Task: estimate the LDA result for α-Dy₂S₃.
Answer: a-axis lattice constant 7.114 Å, unit-cell parameter b 3.807 Å and unit-cell parameter c 14.822 Å
As measured, it has a = 7.284, b = 3.881, c = 15.143 Å (diffraction, on the paper's own axes).

Q: What does BLYP give for C15 MgCu₂?
A: The a-axis lattice constant is 7.132 Å.
Experiment gives it a = 7.021 Å (diffraction).